Computed values

At the DFT-r2SCAN level, tetragonal Ag2 B1 Ga1 S4 (space group I$\bar{4}$) shows a K$_{0}$ of 81 GPa. According to HSE12s, ZrTiPbS2 (space group Cmcm) has a calculated band gap E$_{g}$ of 0.00 eV. At the HISS level, tetragonal B1 Ni2 (space group I4/mcm) (+1.2% uniaxial strain along [001]) shows a density of states within about 0.2 eV of the Fermi energy of 0.328 states/eV per atom, a strain energy of 1.134 meV atom⁻¹ and a σ (uniaxial, tension positive) of 3.714 GPa. According to DFT-r2SCAN, Ta3NbV2N6 (space group P-6) has a room-temperature resistivity of 18.2 μΩ·cm. According to PET-MAD-S 1.6 (machine-learned potential), orthorhombic Li2 Mg1 Se4 Si1 (space group Pmn2$_{1}$) has a K$_{0}$ of 35 GPa. At the DFT (LDA) level, orthorhombic Cu1 Nb1 Ni6 (space group Cmmm) (-3% biaxial strain in the (001) plane) shows a density of states within about 0.2 eV of the Fermi energy of 0.947 states/eV per atom. At the PET-OMAD-S (machine-learned potential) level, rhombohedral Ca1 Ga3 Li1 Ru1 (space group R3m) (+0.75% biaxial strain in the (0001) plane) shows a lowest zone-center optical phonon frequency (negative if imaginary) of 102.9 cm-1. At the PET-OMat-S (machine-learned potential) level, tetragonal Mo1 Sn2 (space group I4/mcm) shows a Hill-averaged shear modulus G$_{H}$ of 74.52 GPa, a Young's modulus E in the Hill approximation of 184.0 GPa, an elastic stiffness coefficient c$_{11}$ of 212.8 GPa, an elastic stiffness coefficient c$_{12}$ of 62.58 GPa, an elastic stiffness coefficient c$_{13}$ of 53.55 GPa and an elastic stiffness coefficient c$_{33}$ of 280.2 GPa. At the DFT-HSE06 level, tetragonal Al1 Ga1 Li2 O4 (space group I$\bar{4}$) shows an enthalpy of formation of -2.45 eV/atom. At the DFT-r2SCAN level, tetragonal Cu1 Ti1 Zr2 (space group P4/mmm) (+1% biaxial strain in the (100) plane) shows a density of states within about 0.2 eV of the Fermi energy of 0.752 states/eV per atom, an average v$_{F}$ of 2.915 10⁵ m/s, a strain energy of 2.286 meV atom⁻¹ and an average of the two in-plane principal stresses (tension taken as positive) of 1.917 GPa. At the PET-MAD-S 1.6 (machine-learned potential) level, Ti6N (space group P-31m) (remark: without LO-TO splitting) shows a highest phonon wavenumber at q = 0 (without LO–TO splitting) of 537 cm-1. At the DFT-r2SCAN level, rhombohedral Hg3 Se7 Zn4 (space group R3) shows a CBM effective mass of 0.06 m₀. According to DFT-HSE06, tetragonal Br2 Cl4 Hf1 K2 (space group I4/m) (remark: doubtful) has a hole effective mass m$_{h}$* harmonically averaged over directions of 2.026 m₀. At the DFT-PBEsol level, Ti4Mo3Rh (space group Pmmm) shows a room-temperature resistivity of 24.1 μΩ·cm. According to PET-OMat-S (machine-learned potential), rhombohedral Al1 N1 Ti2 (space group R$\bar{3}$m) has a ΔE relative to P63/mmc of 51.00 meV atom⁻¹. According to HSE06+D3(BJ), orthorhombic S8 Ta1 V2 W1 (space group Pmm2) (+1.6% biaxial strain in the (010) plane) has a density of states within about 0.4 eV of the Fermi energy of 0.104 states/eV per atom, a spin polarization ratio near the Fermi energy of -4.24 %, a largest on-site spin moment of 1.419 μ_B, a strain energy of 7.206 meV atom⁻¹ and an average of the two in-plane principal stresses (tension taken as positive) of 4.114 GPa. At the DFT-HSE06 level, rhombohedral F3 Li1 Pb1 (space group R3m) shows a calculated minimum direct band gap of 5.595 eV. At the LDA (VWN) level, Mo3N2 (space group R-3m) shows a density of states within about 0.2 eV of the Fermi energy of 0.566 states/eV per atom. According to DFT-PBEsol, tetragonal Al1 Mg1 Zr2 (space group I4/mmm) has an elastic stiffness coefficient c$_{13}$ of 72.99 GPa, an elastic stiffness coefficient c$_{33}$ of 115.7 GPa, an elastic stiffness coefficient c$_{44}$ of 79.10 GPa, a Drude ħω_p (rms average over x, y and z) of 4.381 eV, an intraband plasma energy for polarisation parallel to the basal plane of 4.902 eV and a bare c-axis plasma frequency ω$_{p}$,c of 3.085 eV. At the DFT-HSE06 level, ZrVAl2 (space group P4/mmm) shows an enthalpy of formation of -0.32 eV/atom. At the DFT-PBEsol level, CaSc2In3 (space group P2/m) shows a density of states within about 0.4 eV of the Fermi energy of 0.803 states/eV per atom and an ω$_{max}$(Γ) of the simulation cell of 227.1 cm-1. According to SevenNet-l3i5+D3(BJ) (machine-learned potential), orthorhombic Ba1 O2 Zn1 (space group Cmcm) has an enthalpy of formation of -2.08 eV/atom. According to HISS, orthorhombic Ge2 Hf1 (space group Cmcm) (+1.5% biaxial strain in the (001) plane) has a mean atomic volume of 18.0 Å3/atom. As measured, unstrained Ge2 Hf1 (Cmcm) has a volume of 18.03 Å³/atom (diffraction). According to DFT-r2SCAN, tetragonal Ni2 Sc1 Si2 (space group I4/mmm) has a mean atomic volume of 13.7 Å3/atom. At the DFT-PBEsol level, tetragonal Li1 Se2 Y1 (space group I4$_{1}$/amd) shows a lowest zone-center optical phonon frequency (negative if imaginary) of 74.15 cm-1. According to DFT-PBEsol, trigonal Hf2 P1 Zr2 (space group P$\bar{3}$m1) (remark: without LO-TO splitting) has a highest phonon wavenumber at q = 0 (without LO–TO splitting) of 387 cm-1. At the MACE-MPA-0 (machine-learned potential) level, Ti2V2Ru (space group R-3m) shows a lowest zone-center optical phonon frequency (negative if imaginary) of 134.1 cm-1. At the DFT-PBEsol level, hexagonal Cd1 Sn1 Sr1 (space group P6$_{3}$mc) shows a K$_{0}$ of 43 GPa. At the r2SCAN+D3(BJ)-ATM level, monoclinic Au3 Ba2 O6 Sr1 (space group C2/m) shows a density of states within about 0.4 eV of the Fermi energy of 1.110 states/eV per atom and an enthalpy of mixing ΔH$_{mix}$ from the R$\bar{3}$m end members BaAuO$_{2}$ and SrAuO$_{2}$ of 1.506 meV atom⁻¹. According to rVV10, rhombohedral Cu1 S3 Sn1 (space group R$\bar{3}$) (-0.75% uniaxial strain along [0001]) has a mean atomic volume of 21.5 Å3/atom. At the HSE12s level, cubic Co1 P1 Rh1 (space group F$\bar{4}$3m) shows a mean atomic volume of 12.3 Å3/atom. According to HSE03, Ba2FeO2F2 (space group I4/mmm) has a total magnetic moment per atom of 0.57 μB per atom.